First-principles data

In2PSb (space group P3m1) / PET-OMAD-S+D3(BJ) (machine-learned potential) / energy of formation: -0.02 eV/atom
HfSnO4 (space group P21/m) / DFT-PBEsol (remark: doubtful: it relaxed to a cell whose proportions differ from the given one's by over 8%) / energy of formation: -2.57 eV/atom
B2 IrAl (space group Pm-3m) / DFT-PBEsol / energy of formation: -0.93 eV/atom; vs measured: formation enthalpy -0.9613 eV/atom (powder, direct synthesis calorimetry)
Heusler FeCo$_{2}$Ge / DFT-PBEsol / energy of formation: -0.19 eV/atom; vs measured: formation enthalpy -0.12 eV per atom (give or take 0.022, at 298 K, by direct synthesis calorimetry)
Si$_{3}$Sn$_{2}$Ge (space group #8) / DFT-PBE / energy of formation: 0.11 eV/atom
WMo (space group #65) / vdW-DF-cx (remark: doubtful: it includes the strain energy of another functional's geometry) / energy of formation: 0.00 eV/atom
AlV$_{2}$Re (space group #225) / PET-OMAD-S (machine-learned potential) / energy of formation: -0.19 eV/atom
Sr4HfTiZr2O12 (space group P4/m) / MACE-MPA-0 (machine-learned potential) / energy of formation: -3.39 eV/atom
NaLiO (space group Pnma) / DFT-PBE / energy of formation: -1.48 eV/atom
Ni2Cu5 (space group C2/m) / DFT-PBE (remark: doubtful: it includes the strain energy of another functional's geometry) / energy of formation: 0.03 eV/atom
In$_{6}$TeS$_{5}$, nanosheet / DFT (LDA) (remark: doubtful: it includes the strain energy of another functional's geometry) / energy of formation: -0.50 eV/atom
HfSiO4 (space group I41/amd) / DFT-PBE / energy of formation: -3.14 eV/atom; vs measured: formation enthalpy -2050.6 kJ/mol (hafnon (zircon structure), 298 K, drop solution calorimetry)